Calculated properties

crystal  symmetry  case  lab value  theory  remark  result
tetragonal tungsten bronze K$_3$W$_5$O$_{15}$  -  -  -  r2SCAN  -  K$_0$ 213 GPa
orthorhombic Y$_6$Al$_3$O  Cmc2$_1$, orthorhombic  -  -  r2SCAN  -  cell volume per atom 25.6 Å^3/atom
tetragonal BaLa$_5$Al$_2$N$_2$  P4/mmm, tetragonal  -  -  r2SCAN  -  magnetization M 0.00 Bohr magnetons per atom
low-temperature phase MnBi (11-23) surface  P6$_3$/mmc, hexagonal  -  -  r2SCAN  -  work function 4.21 eV
tetragonal SrZn$_{12}$  I4/mmm, tetragonal  -  -  r2SCAN  -  modulus of rigidity (G) 43 GPa; elastic modulus 108 GPa
kotulskite (PdTe)  -  (10-11) surface  -  r2SCAN  -  work function 4.82 eV
monoclinic CaHf$_2$ZrN$_4$  P2$_1$/m, monoclinic  -  -  r2SCAN  -  modulus of rigidity (G) 160 GPa; elastic modulus 386 GPa
triclinic (H$_3$O)PbFe$_5$(HSO$_4$)$_6$(SO$_4$)$_6$  P1, triclinic  -  -  r²SCAN+U+rVV10  the magnetic order is undecided  magnetization M 0.07 Bohr magnetons per atom
tetragonal K$_2$Ba$_3$Hf$_2$O$_5$ClF$_5$  P4/nmm, tetragonal  -  -  r²SCAN+rVV10  -  conduction-band effective mass 0.89 m_0
hexagonal ScNi$_3$B$_2$  P6/mmm, hexagonal  -  -  r2SCAN  -  cell volume per atom 10.3 Å^3/atom
LaY(BO3)2  Pmc21  -  -  HSE06  -  theoretical minimum vertical gap between the valence and conduction bands 6.15 eV
orthorhombic SbF$_3$  Ama2, orthorhombic  -  volume = 16.76 Å³/atom (diffraction)  optB86b-vdW  -  cell volume per atom 16.0 Å^3/atom